Calculated properties

AlBe6Zn8LiS16 (P1, No. 1) was studied in r2SCAN+rVV10, where its formation energy equals -1.10 eV/atom.
Within r2SCAN, Ac9BaGe2S8 (P4/nmm, No. 129) is found to have a formation energy of -2.08 eV/atom.
Within r2SCAN, IrCa (Pm-3m, No. 221) is found to have a formation energy of -0.07 eV/atom.
Within r2SCAN, Al11Zn10Cu2Pd24Ta (P-3m1, No. 164) is found to have a formation energy of -0.69 eV/atom.
Within PBEsol, Au3CuPa2 (Fmmm, No. 69) is found to have a formation energy of -0.40 eV/atom.
Within r2SCAN, Ag13Pt12Ir (R-3, No. 148) is found to have a formation energy of -0.04 eV/atom.
Within r2SCAN, Sc3V2Mn4N3 (I4/mmm) is found to have a formation energy of -1.08 eV/atom.
Within r2SCAN, GaIrYb (Pnma, No. 62) is found to have a formation energy of -0.83 eV/atom.
PbCuPd5Mn3 (C2/m, No. 12) was studied in r2SCAN, where its formation energy equals -0.38 eV/atom.
Within PBEsol, LaNi4Si (Cmmm) is found to have a formation energy of -0.56 eV/atom.
Within PBEsol, Ga2Hg2Pt2Rh (I4/mmm, No. 139) is found to have a formation energy of -0.37 eV/atom.
Within r2SCAN, Ti8C7 (P-3m1, No. 164) is found to have a formation energy of -0.93 eV/atom.
Within r2SCAN, V4TlSe6S2 (Cm, No. 8) is found to have a formation energy of -0.89 eV/atom.
Ni16Dy6Si7 (Fm-3m, No. 225) was studied in r2SCAN, where its formation energy equals -0.69 eV/atom.
GaAc3O (Pm-3m, No. 221) was studied in r2SCAN, where its formation energy equals -1.30 eV/atom.
BaSi (Cmcm, No. 63) was studied in r2SCAN, where its formation energy equals -0.53 eV/atom. As measured, it has a formation enthalpy of -100.2 kJ/mol (powder, Knudsen effusion vapour pressures).
VPaSiO7 (P2_13, No. 198) was studied in r2SCAN, where its formation energy equals -3.11 eV/atom.
Tl2Zr2N (P-3m1, No. 164) was studied in r2SCAN, where its formation energy equals -0.74 eV/atom.
Within r2SCAN, VWMn2Fe2AlSi (P-4m2) is found to have a formation energy of -0.22 eV/atom.
Within r2SCAN, Ta5Ge3B (P63/mcm) is found to have a formation energy of -0.50 eV/atom.
Within r2SCAN, ordered Ta0.8Nb0.2Re (R-3m, No. 166) is found to have a formation energy of -0.48 eV/atom.
Li2Mo3Te4 (P-1) was studied in r2SCAN+rVV10, where its formation energy equals -0.55 eV/atom.
Within r2SCAN, TiTlPb (Fddd) is found to have a formation energy of -0.01 eV/atom.
ScTi3Sn7SbO16 (P2/m) was studied in r2SCAN, where its formation energy equals -2.22 eV/atom.